| Compound | Space group | System | Method | Result | measured |
|---|---|---|---|---|---|
| Fe4Pt | I4/m | double counting: fixed, kelvin: 600 | r2SCAN+DMFT at 600 K with a fixed double counting, paramagnetic | charge gap of the paramagnetic DMFT solution 0.0 eV | - |
| MnNi7 | Fm-3m, cubic | double counting: fixed, kelvin: 600 | r2SCAN+DMFT at 600 K with a fixed double counting, paramagnetic | charge gap of the paramagnetic DMFT solution 0.0 eV; largest long-lived local moment of the paramagnet along a single axis from dynamical mean-field theory 3.48 μB; largest DMFT instantaneous local moment m_inst along the spin quantisation axis 3.65 μB | - |
| InIrO4 | P2_1/c, monoclinic | double counting: following, kelvin: 600 | r2SCAN+DMFT at 600 K, paramagnetic | charge gap of the paramagnetic DMFT solution 0.0 eV | - |
| TiFe2Al5 | I4/mmm | double counting: fixed, kelvin: 600 | r2SCAN+DMFT at 600 K with a fixed double counting, paramagnetic | charge gap of the paramagnetic DMFT solution 0.0 eV | - |
| orthorhombic MnCoSi | Pnma | double counting: fixed, kelvin: 600 | r2SCAN+DMFT at 600 K with a fixed double counting, paramagnetic | charge gap of the paramagnetic DMFT solution 0.0 eV; largest long-lived local moment of the paramagnet along a single axis from dynamical mean-field theory 2.54 μB; largest DMFT instantaneous local moment m_inst along the spin quantisation axis 2.98 μB | - |
| L10 MnPt | - | double counting: fixed, kelvin: 600 | r2SCAN+DMFT at 600 K with a fixed double counting, paramagnetic | charge gap of the paramagnetic DMFT solution 0.0 eV; largest long-lived local moment of the paramagnet along a single axis from dynamical mean-field theory 3.85 μB; largest DMFT instantaneous local moment m_inst along the spin quantisation axis 3.97 μB | MnPt (P4/mmm): band gap = 0 eV (metallic, no gap) |
| Fe3Al3Si2 | P-1 | double counting: fixed, kelvin: 600 | r2SCAN+DMFT at 600 K with a fixed double counting, paramagnetic | charge gap of the paramagnetic DMFT solution 0.0 eV | - |
| Y3FeGe3 | C2/m, monoclinic | double counting: fixed, kelvin: 600 | r2SCAN+DMFT at 600 K with a fixed double counting, paramagnetic | charge gap of the paramagnetic DMFT solution 0.0 eV; largest long-lived local moment of the paramagnet along a single axis from dynamical mean-field theory 1.08 μB; largest DMFT instantaneous local moment m_inst along the spin quantisation axis 2.08 μB | - |
| ZrMnSi | Pnma | double counting: fixed, kelvin: 600 | r2SCAN+DMFT at 600 K with a fixed double counting, paramagnetic | charge gap of the paramagnetic DMFT solution 0.0 eV; largest DMFT instantaneous local moment m_inst along the spin quantisation axis 2.63 μB | - |
| FeNiPt2 | P4/mmm, tetragonal | double counting: fixed, kelvin: 600 | r2SCAN+DMFT at 600 K with a fixed double counting, paramagnetic | charge gap of the paramagnetic DMFT solution 0.0 eV; largest long-lived local moment of the paramagnet along a single axis from dynamical mean-field theory 2.73 μB; largest DMFT instantaneous local moment m_inst along the spin quantisation axis 2.92 μB | - |
| gamma-Ni2SiO4 | - | double counting: following, kelvin: 600 | r2SCAN+DMFT at 600 K with no U on the anions, paramagnetic | charge gap of the paramagnetic DMFT solution 4.4 eV; largest long-lived local moment of the paramagnet along a single axis from dynamical mean-field theory 1.84 μB; largest DMFT instantaneous local moment m_inst along the spin quantisation axis 1.88 μB | - |
| Co7Ni3 | Amm2, orthorhombic | double counting: fixed, kelvin: 600 | r2SCAN+DMFT at 600 K with a fixed double counting, paramagnetic | charge gap of the paramagnetic DMFT solution 0.0 eV | - |